Simulation summary

Compound & Space group & Case & Functional & Result & observed \\
\hline
SnHg$_2$Cd$_3$Se$_6$ (tin mercury cadmium selenide) & C2 & - & HSE06 & D(E) averaged from about 0.4 eV below to about 0.4 eV above E$_F$ 0.109 states/eV per atom & - \\
RhSrO$_6$Cl & P312 & - & RPA@r2SCAN & formation energy -0.6 eV atom⁻¹ & - \\
C$_2$H$_8$FN$_4$O$_4$P & Cc & - & DD-RSH-CAM & calculated E$_{gap}$ 9.6 eV & - \\
Hf$_5$TiRh$_8$In$_2$ intermetallic & P2/m & under biaxial strain of -2.4% in the (100) plane & HSE06 & calculated E$_{gap}$ 0.0 eV & - \\
SrCuGe3 & I4mm & on the lattice of SrPdGe3 & HSE06 & D(E) averaged from about 0.2 eV below to about 0.2 eV above E$_F$ 0.199 states/eV per atom & - \\
Fe$_2$N (iron nitride) & P$\bar{3}$1m & - & PBEsol & net magnetic moment μ 0.9 μB/atom & Fe2N (ζ, Pbcn): saturation moment per atom = 0.033 μB \\
CdIn2O4 & R3m & - & r2SCAN & formation energy -1.7 eV atom⁻¹ & - \\
Ru$_2$CuAl$_6$ intermetallic & C2/c & - & HSE06 & D(E) averaged from about 0.4 eV below to about 0.4 eV above E$_F$ 0.382 states/eV per atom & - \\
Heusler PbPd$_2$Sc & - & - & MS2 & average volume per atom 18 Å3/atom & - \\
Ta4NbC5 & I4/m & - & PBEsol & formation energy -0.7 eV atom⁻¹ & - \\
fergusonite NbLaO$_4$ & C2/c & [100], [010] shear strain component = +2.25% & HSE06 & calculated lowest direct band-gap energy E$_{dir}$ 5.523 eV; reciprocal of the direction-averaged inverse hole effective mass 1.716 m₀; ΔE vs. the undeformed cell 0.603 meV atom⁻¹; shear stress σ$_s$ 0.598 GPa & unstrained NbLaO4 (monoclinic fergusonite, C2/c): band gap = 4.35 eV (powder, UV-vis diffuse reflectance) \\
Ga4Sb3As7 & R3 & - & MACE-MPA-0 (machine-learned potential) & lowest zone-center optical phonon frequency (negative if imaginary) 40.94 cm-1 & - \\
Fe$_2$AgAl$_3$ intermetallic & P4/mmm & - & PBEsol & formation energy -0.3 eV atom⁻¹ & - \\
ZrNiSi$_3$ (zirconium nickel silicide) & P2/m & - & PBEsol & bulk modulus 159 GPa & - \\
Y$_2$S$_2$Te & Immm & - & HSE06 & formation energy -2.1 eV atom⁻¹ & - \\
Pb$_3$Mg$_2$S$_3$Se$_2$ & Imm2 & external pressure of 4 GPa & HSE06 & calculated lowest direct band-gap energy E$_{dir}$ 1.083 eV & - \\